Simulation summary

Calculations on Na2Al2As2O7 in P-3m1 with HSE06 yield a calculated least direct gap of 5.71 eV.
Calculations on elpasolite VNaK2F6 with r2SCAN+U yield a calculated least direct gap of 1.87 eV.
Calculations on Cs2Te3 in #36 with HSE06 yield a calculated least direct gap of 1.30 eV.
Calculations on FeSbO4 in I41md with HSE06 yield a calculated least direct gap of 3.11 eV.
Calculations on BiCaTlF6 in #174 with HSE06 yield a calculated least direct gap of 4.12 eV and a density of 7.06 g/cm³.
With HSE06, we obtain for Li2GaAlO4 in R3m a calculated least direct gap of 6.62 eV.
Calculations on Rb3K5S4 in P-43m with HSE06 yield a calculated least direct gap of 3.09 eV.
Calculations on BaB4O7 in #5 with HSE06 yield a calculated least direct gap of 8.70 eV.
With r2SCANh, we obtain for Sr2H3Cl in #164 a calculated least direct gap of 3.16 eV, a density of 3.49 g/cm³ and an energy above competing phases of 18 meV/atom.
With r2SCAN+U, we obtain for Fe5Li9O14 in #2 a calculated least direct gap of 0.60 eV.
Calculations on Fr2GeH6 in #186 with HSE06 yield a calculated least direct gap of 3.58 eV.
Calculations on MnCrSe2 in C2/m with HSE06 yield a calculated least direct gap of 1.80 eV.
Measurements on Cs2O (R-3m) find a smallest direct gap of 2.2 eV (powder, 4.2 K, optical absorption). With HSE06, we obtain for Cs2O in #62 a calculated least direct gap of 2.60 eV.
Calculations on Sn4Sr3O5Se6 in #8 with HSE06 yield a calculated least direct gap of 2.42 eV.
With r²SCAN, we obtain for TlCsF3 in #225 a calculated least direct gap of 3.10 eV.
Calculations on SnTiO3 in #148 with HSE06 yield a calculated least direct gap of 2.99 eV, a density of 4.17 g/cm³ and an energy above competing phases of 7 meV/atom.
Calculations on MgReH9 in R3 with HSE06 yield a calculated least direct gap of 6.02 eV.
Calculations on TiNa2O3 in #44 with r2SCAN+rVV10 yield a calculated least direct gap of 4.02 eV.
Calculations on LaAuSn in F-43m with HSE06 yield a calculated least direct gap of 0.92 eV.
Experiment gives CuI (F-43m) a band gap of 3.12 eV. With HSE06, we obtain for CuI in P4/nmm a calculated least direct gap of 2.91 eV.
Calculations on W2K3Cl9 in #146 with r2SCAN+U yield a calculated least direct gap of 4.07 eV.
Experimentally, MgGeO3 (Pbca) has an optical gap of 5.68 eV (polycrystal, 295 K, diffuse reflectance). With HSE06, we obtain for clinopyroxene MgGeO3 in C2/c a calculated least direct gap of 4.73 eV.
Calculations on InBiSe3 in #160 with optB86b-vdW yield a calculated least direct gap of 0.78 eV.
Calculations on K2P4S11 in #5 with HSE06 yield a calculated least direct gap of 3.46 eV.
With r²SCAN, we obtain for TcPtF6 in #12 a calculated least direct gap of 1.57 eV.
Calculations on AuCuI2 in #111 with HSE06 yield a calculated least direct gap of 2.76 eV.
Calculations on Be2MgO3 in #44 with HSE06 yield a calculated least direct gap of 6.88 eV and a density of 3.04 g/cm³.
With HSE06, we obtain for Cs2PdSb2 in Cmcm a calculated least direct gap of 1.48 eV.
With GGA-PBE, we obtain for BeLi2Br4 in #121 a calculated least direct gap of 5.10 eV.
Calculations on NdLiTeS in #166 with HSE06 (remark: 4f levels left out) yield a calculated least direct gap of 2.26 eV and a calculated band gap with spin-orbit coupling of 1.39 eV.
Calculations on AuCs5SeI2 in #129 with HSE06 yield a calculated least direct gap of 2.34 eV.
In experiments on PbF2 (Fm-3m), the band gap is 5.0 eV (CaF2 type, approximate), the band gap is 5.0 eV (cubic) and the density is 7.763 g/cm³ (fluorite, single crystal, 291 K). Calculations on fluorite-type PbF2 with r2SCANh yield a calculated least direct gap of 5.82 eV, a calculated band gap with spin-orbit coupling of 5.27 eV, a density of 7.88 g/cm³ and an energy above competing phases of -197 meV/atom.